{"compound": "Co₂PtPd", "space_group": "P4/mmm", "system": "-1% axial strain in the [001] direction", "method": "EAM (force field)", "volume [Å³ per atom]": 13}
{"compound": "Ti₅Pd₂NiSi₈", "space_group": "Pm", "system": "-1% (001) biaxial strain", "method": "PET-OMat-S (machine-learned potential)", "volume [Å³ per atom]": 14}
{"compound": "W₂CoB₂", "space_group": "P4/mbm", "method": "GGA-PBEsol", "volume [Å³ per atom]": 10, "measured": "W2CoB2 (Immm): volume = 10.26 Å³/atom (diffraction)"}
{"compound": "KNiAu3C6N6", "space_group": "P312", "method": "BEEF-vdW", "volume [Å³ per atom]": 20}
{"compound": "TaRhNi₄", "space_group": "F-43m", "system": "+1% (111) biaxial strain", "method": "r2SCAN meta-GGA", "volume [Å³ per atom]": 12}
{"compound": "UAgSb2", "space_group": "P4/nmm", "method": "DFT-LDA", "volume [Å³ per atom]": 22}
{"compound": "Hf₂Mn", "space_group": "I4/mmm", "method": "GGA-PBEsol", "volume [Å³ per atom]": 17}
{"compound": "SnGeTe₃", "space_group": "P-31m", "system": "-2% (0001) biaxial strain", "method": "r²SCAN+rVV10", "volume [Å³ per atom]": 31}
{"compound": "Ti₂Fe₂Rh₂InAl", "space_group": "P-4m2", "method": "PET-OMat-S (machine-learned potential)", "volume [Å³ per atom]": 14}
{"compound": "Sc₂Rh₄ZnSn", "space_group": "R-3m", "method": "PET-OMat-S (machine-learned potential)", "volume [Å³ per atom]": 16}
{"compound": "CoAg₃", "space_group": "Pm-3m", "method": "HSE06 hybrid DFT", "volume [Å³ per atom]": 17}
{"compound": "Cr₃Al₂B₂", "space_group": "Cmmm", "system": "+2% (001) biaxial strain", "method": "r2SCAN meta-GGA", "remark": "not the ground state", "volume [Å³ per atom]": 11}